Formula	Symmetry	Case	Method	Remark	Magnetic moment [μB per atom]	measured
bismuth ruthenium cobalt oxide (Bi2RuCoO6)	P4/mmm	-	PBE	-	0.3	-
beryllium copper oxide (Be3CuO4)	Amm2	-	PBEsol	-	0.1	-
Fe-Ga-Sn compound Fe6GaSn	P-6m2	ferromagnetic	PBE	-	1.6	-
B2 CuZr	-	+0.8% [110] uniaxial strain	PBE	doubtful	0.2	-
ZrVSe4	Pc	-3.6% biaxial strain in the (001) plane, other dimensions held	PBEsol	-	0.2	-
manganese telluride (Mn2Te3)	R-3	-	revTPSS	-	0.0	-
barium cobalt oxide (BaCoO2)	P3_121	-	PBEsol	-	0.8	-
DyZnPO	R-3m	-	PBEsol	-	1.2	-
Co-Ga compound CoGa2	P4/mmm	constrained to the AgGa2 lattice	PBEsol	-	0.1	-
RhCo	Pm	-	PBE	-	1.1	-
Zr-Ti-Fe compound ZrTiFe4	P-3m1	-	PBE	-	1.0	-
La2Mn2O3Se2	I4/mmm	-3% [100] uniaxial strain	r2SCAN	-	0.0	-
gold copper iron arsenide (AuCuFe2As2)	P-4m2	-	LDA	-	0.7	-
L12 VPt3	-	constrained to the VZn3 lattice	PBEsol	-	0.3	unstrained VPt3 (Pm-3m): saturation moment per atom = 0.025 μB (4.2 K, high-field magnetization to 150 kOe)
silver zinc chromium fluoride (AgZnCrF6)	P4_2nm	-	PBE+U	-	0.3	-
Mn4InAlC2	P-6m2	-	PBE	-	1.0	-
orthorhombic bismuth chromite	-	-	r2SCAN	-	0.0	BiCrO3 (C2/c): saturation moment per atom = 0.01 μB (in a saturating field, approximate weak net moment of antiferromagnet, below 120 K)
cesium iron vanadium oxide (CsFeV2O7)	P2/c	-	r2SCAN	-	0.0	-
nickel carbonate (NiCO3)	R-3c	ferromagnetic	PBE	-	0.4	-
lanthanum titanium nickel oxide (La2TiNiO6)	P4/mmm	-	PBEsol	-	0.1	-
iron aluminum oxide (Fe2AlO4)	Imma	constrained to the V2AlO4 lattice	PBEsol	-	0.7	-
potassium scandium ruthenium oxide (KScRu2O6)	Amm2	-	PBE	-	0.2	-
Fe-Pt-Ni compound FePtNi2	Pmm2	-	PBE	-	1.2	-
MnS	R-3m	-0.8% biaxial strain in the (0001) plane	PBEsol	-	0.0	-
Mo-Co-Ni compound MoCoNi	P3m1	-	PBEsol	doubtful	0.3	-
lanthanum manganese silicide (La2MnSi2)	Pbam	-	PBE	-	0.7	-
Mn-Fe-Pt-Ni compound Mn2FePtNi12	Pmmm	-	PW91	-	1.0	-
Er-Ga compound ErGa3	Pm-3m	under 10 GPa	r2SCAN	-	0.7	-
Mn6SnGeC2	P4/mmm	-	PBE	-	0.6	MnSn0.166667Ge0.166667C0.333333 (alloy, Pm-3m): saturation moment per atom = 0.144 μB (1.8 K, isothermal magnetization M(H))
Ru-Co-Au compound Ru2Co3Au3	P4mm	+1% [100] uniaxial strain	PBEsol	-	0.9	-
Mn2ZnS3	Immm	+1.5% uniaxial strain along [001]	PBEsol	not the ground state	1.4	-
Fe-Pt-Ni compound FePtNi	P3m1	-	WC	-	1.2	-